Computed values

| Formula | Symmetry | Method | Calculated electronic band gap [eV] | expt. |
|---|---|---|---|---|
| BaAgGa2Si | Imm2, no. 44 | DFT (r2SCAN) | 0.00 | - |
| Ba2SbAs | Cm, no. 8 | r²SCAN+rVV10 | 0.00 | - |
| Ce2TaIr4Si3 | P-4m2, no. 115 | DFT (r2SCAN) | 0.00 | - |
| dittmarite-type NH4CoPO4·H2O | - | r²SCAN+U+rVV10 | 3.43 | - |
| Li2IrAgH6 | P-3m1, no. 164 | hybrid DFT (HSE06) | 3.05 | - |
| RbScBr3 | P6_3/mmc, no. 194 | r²SCAN+rVV10 | 0.00 | - |
| RbAgHfF6 | P-31c, no. 163 | hybrid DFT (HSE06) | 5.37 | - |
| ZnCoP2O7 | C2 | r²SCAN+U | 3.81 | - |
| Pb2V3O9 | Cc, no. 9 | hybrid DFT (HSE06) | 2.97 | - |
| Mg3MnTe4 | P-4m2 | hybrid DFT (HSE06) | 3.34 | - |
| YNbO4 | C2/m, no. 12 | hybrid DFT (HSE06) | 4.87 | YNbO4 (C2/c): optical gap = 4.4 eV (at an unstated temperature, from Tauc plots of transmittance, on a single crystal) |
| cubic perovskite TlMnCl3 | Pm-3m | hybrid DFT (HSE06) | 4.93 | - |
| Tl2HgPdCl6 | C2/m | r²SCAN+rVV10 | 1.43 | - |
| CsLiTeBr6 | P312, no. 149 | r²SCAN+rVV10 | 2.85 | - |
| K6SrBr8 | Fm-3m, no. 225 | hybrid DFT (HSE06) | 5.79 | - |
| Ba3In(BO3)3 | R-3, no. 148 | hybrid DFT (HSE06) | 5.46 | - |